| crystal | space group | system | method | remark | result | experiment |
|---|---|---|---|---|---|---|
| HgIn2SiTe4 | I-42m | - | r²SCAN+rVV10 | - | ΔE_f -0.16 eV/atom | - |
| Cd3Se2Br2 | P-4m2 | - | r²SCAN+rVV10 | - | highest hole effective mass in any crystal direction 2.77 m₀; splitting between the top two valence bands at the VBM 0.00 eV; minimum energy separation to the next conduction band for states near the CBM 1.89 eV; minimum splitting between the top two valence bands near the VBM 0.00 eV; mean conduction-band effective mass parallel to the layers 0.18 m₀ | - |
| Li2HfBr6 | C2/m | - | r²SCAN+rVV10 | - | electron band mass 1.92 m₀ | - |
| AlWO4 | C2/m | - | r²SCAN, at 300 K with vibrations | - | equilibrium volume at room temperature (r2SCAN + phonons) 9.98 Å^3/atom | volume = 9.78 Å³/atom (diffraction) |
| Zr3SiO8 | I-42m | - | r²SCAN | without LO-TO splitting | highest optical phonon frequency at Γ 847 1/cm | - |
| CaMgZr2N4 | R3m | - | r²SCAN | - | ε_∞ 7.55; frequency of the lowest Γ-point optical mode 66 1/cm; highest optical phonon frequency for q → 0 including the nonanalytic term 778 1/cm; lowest polar phonon frequency 145 1/cm; zero-frequency birefringence 3.45 | - |
| NaPtGe3 | I4mm | - | r²SCAN | - | net magnetization 0.00 μB/atom | - |
| LiNbO3-type LiReO3 | - | - | r²SCAN | - | energy width ΔE of the transparent range above the lowest plasmon resonance 0.75 eV; width of the photon-energy interval showing hyperbolic behaviour 0.31 eV; chroma C* 38; perceptual lightness L* 65; CIELAB a* 11; b* component in CIE L*a*b* color space 37 | - |
| SrAu2 | Imma | - | r²SCAN+rVV10 | - | width of the photon-energy interval showing hyperbolic behaviour 0.00 eV; chroma C* 7; perceptual lightness L* 76; CIELAB a* -7; b* component in CIE L*a*b* color space 1; minimum plasma energy over polarizations 3.98 eV | - |
| BaTaO2N (BTON) | P4mm | - | r²SCAN | - | ΔE_f -2.61 eV/atom | - |
| BiSbTeSe2 | R3m | - | HSE06 | - | computed minimum direct band gap 0.99 eV | BiSbTeSe2 (alloy, R-3m): band gap = 0.26 eV (5 K, onset of infrared transmittance) |
| Y4PtAg3 | Im-3m | wavelength: 633, thickness: 10 | PBEsol | - | minimum plasma energy over polarizations 4.92 eV; reflectance R at λ = 633 nm 51 %; negative of the ratio of the real to the imaginary part of the permittivity at 633 nm 0.46; perceptual lightness L* 72; CIELAB a* 1; b* component in CIE L*a*b* color space 18 | - |
| Rb2Sr(TeO3)2 | R-3 | - | PBEsol, at 300 K with vibrations | - | atomic volume at room temperature with phonon contributions (PBEsol) 20.70 Å^3/atom | - |
| AlAsO3 | Pnma | - | r²SCAN | - | clamped-ion permittivity ε_∞ computed with the r2SCAN functional 4.62 | - |
| CsCuZrSe3 | Cmcm | - | r²SCAN+rVV10 | without LO-TO splitting | highest optical phonon frequency at Γ 233 1/cm | - |
| Zn2Pt3O8 | P4_332 | - | r²SCAN | - | V/N 11.7 Å^3/atom | - |